Task: estimate the HSE06 result for the neutral Te vacancy (site 1 of 5) in orthorhombic Pb5Sn3Te8 [Cmmm] (32-atom cell).
Answer: calculated width of the largest electronic gap close to E_F 0.891 eV and calculated HOMO-LUMO energy gap ΔE_HL 0.891 eV

Q: What does DD-r²SCANH give for a neutral O interstitial in Sc4InAlN6 [P2/m] (24-atom cell)?
A: The calculated width of the largest electronic gap close to E_F is 2.110 eV and the calculated HOMO-LUMO energy gap ΔE_HL is 2.110 eV.

Task: estimate the PBEsol0 result for orthorhombic Li3RhH4 [Cmcm].
Answer: calculated width of the largest electronic gap close to E_F 1.738 eV and calculated HOMO-LUMO energy gap ΔE_HL 1.738 eV

Q: What does r2SCAN give for a Cr substitutional on Zn in wurtzite zinc sulphide [P63mc] (1 in 18)?
A: The calculated width of the largest electronic gap close to E_F is 1.371 eV and the calculated HOMO-LUMO energy gap ΔE_HL is 0.000 eV.
Experimentally, undoped ZnS (2H, P63mc) has a band gap of 3.91 eV (2 K, gap at Gamma).

Q: What does HSE06 give for a Hf substitutional on Sr in cubic STO (1 in 8) (remark: doubtful: the moment doesn't fit the electron count, so bands are partly filled on this k-mesh)?
A: The calculated width of the largest electronic gap close to E_F is 3.475 eV, the calculated HOMO-LUMO energy gap ΔE_HL is 0.000 eV, the total spin moment per cell is 0.523 μB and the highest spin moment of any atom is 0.083 μB.
Measurements on undoped SrTiO3 (Pm-3m) find a band gap of 3.2 eV (powder, photoelectrochemical photocurrent spectrum).

Task: estimate the LDA result for triclinic HfSn3S4Se4 [P1].
Answer: calculated width of the largest electronic gap close to E_F 0.270 eV and calculated HOMO-LUMO energy gap ΔE_HL 0.270 eV

Task: estimate the GW (G0W0 from PBEsol) result for a neutral O vacancy (site 2 of 5) in PbGe4O9 [C2] (28-atom cell).
Answer: calculated width of the largest electronic gap close to E_F 3.539 eV and calculated HOMO-LUMO energy gap ΔE_HL 3.539 eV

Q: What does DD-PBE0 give for tetragonal BaCa2Ti2H14 [I4/mmm]?
A: The calculated width of the largest electronic gap close to E_F is 2.766 eV and the calculated HOMO-LUMO energy gap ΔE_HL is 2.766 eV.

Task: estimate the HSE06 result for a neutral native B interstitial in rhombohedral Al2B4N5As [R3] (48-atom cell).
Answer: calculated width of the largest electronic gap close to E_F 1.256 eV, calculated HOMO-LUMO energy gap ΔE_HL 1.139 eV, total spin moment per cell 1 μB and highest spin moment of any atom 0.136 μB

Task: estimate the r2SCAN result for a sheet of AsP.
Answer: calculated width of the largest electronic gap close to E_F 2.055 eV and calculated HOMO-LUMO energy gap ΔE_HL 2.055 eV

Task: estimate the HSE06+D3(BJ) result for neutral Te on the Mo site (next to 2 S, 3 Se and 1 Te) in monoclinic Mo4S2Se5Te [Pm] (24-atom cell).
Answer: calculated width of the largest electronic gap close to E_F 0.438 eV and calculated HOMO-LUMO energy gap ΔE_HL 0.438 eV

Task: estimate the HSE06 result for a neutral O interstitial in monoclinic GaAl3N3P [Cm] (32-atom cell).
Answer: calculated width of the largest electronic gap close to E_F 0.886 eV and calculated HOMO-LUMO energy gap ΔE_HL 0.886 eV